Simulation summary

Crystal & Space group & System & Theory & Remark & Result & experiment \\
\hline
Rb₃KCu₂Sb₂ & Pm, No. 6 & - & hybrid DFT (HSE06) & - & V/N 35.7 Å3/atom & - \\
CdCu$_2$GeS$_4$ & Ama2 & - & MGGAC & - & computed bandgap energy 0.00 eV & CdCu2GeS4 (orthorhombic wurtzite-like, Pmn21): band gap = 2.05 eV (quoted from earlier experiment) \\
YFe & P63/mmc & - & PET-OMat-S (machine-learned potential) & - & G$_H$ 28.63 GPa; Young's modulus (Voigt–Reuss–Hill average) 76.88 GPa; elastic constant C$_{11}$ 117.1 GPa; elastic constant C$_{12}$ 54.42 GPa; elastic constant C$_{13}$ 46.40 GPa; elastic constant C$_{33}$ 227.2 GPa & - \\
CuMo8 & I4/mmm & +1.5% uniaxial strain along [110] & PBEsol+SOC & - & DOS near E$_F$ (about ±0.2 eV) 0.792 states/eV per atom & - \\
CrAg$_2$O$_2$ & P$\bar{3}$m1 & uud state & LDA+U+SOC & - & net magnetization 0.17 μB/atom & - \\
Cs$_2$SeS$_2$ & Cmc2$_1$ & -3% uniaxial deformation along [001], cell otherwise fixed & DFT (r2SCAN) & - & computed minimum vertical band gap 1.472 eV & - \\
SrAs$_2$Se$_3$S & P1 & ordered P1 structure with 36% unlike-atom pairs & DFT-PBEsol & - & total energy minus that of the P1 configuration in which 54% of pairs are unlike 17.82 meV per atom & - \\
Ir$_2$MnGa & P4/mmm & uud state & DFT (LDA) & - & net magnetization 0.33 μB/atom & - \\
FeCo5Zn2 & I4/mmm & - & MACE-MPA-0 (machine-learned potential) & - & min. optical phonon freq. at Γ (imag. as negative) 126.3 cm-1 & - \\
Zr$_5$TiC$_6$ & C2/m & - & DFT (r2SCAN) & - & DOS near E$_F$ (about ±0.4 eV) 0.140 states/eV per atom & - \\
MoNb$_5$ & Cmmm & - & PET-OMat-S (machine-learned potential) & without LO-TO splitting & highest phonon wavenumber at q = 0 (without LO–TO splitting) 235 cm-1 & - \\
beta-Cr$_2$N & P$\bar{3}$1m & under 8 GPa & DFT (r2SCAN) & - & DOS near E$_F$ (about ±0.2 eV) 1.003 states/eV per atom & - \\
IrCu4Al7 & Cmm2 & at 16 GPa & BLYP & - & DOS near E$_F$ (about ±0.4 eV) 0.299 states/eV per atom & - \\
MgLaPO & R$\bar{3}$m & - & MACE-MPA-0 (machine-learned potential) & - & bulk modulus 92 GPa & - \\
In4HgS3 & P2/c & - & PET-OMAD-S (machine-learned potential) & - & heat of formation -0.35 eV per atom & - \\
MgCaRb$_2$Sb$_2$ & P$\bar{4}$m2 & - & DFT (r2SCAN) & - & G$_H$ 12.13 GPa; Young's modulus (Voigt–Reuss–Hill average) 30.65 GPa; elastic constant C$_{11}$ 45.05 GPa; elastic constant C$_{12}$ 9.57 GPa; elastic constant C$_{13}$ 13.29 GPa & - \\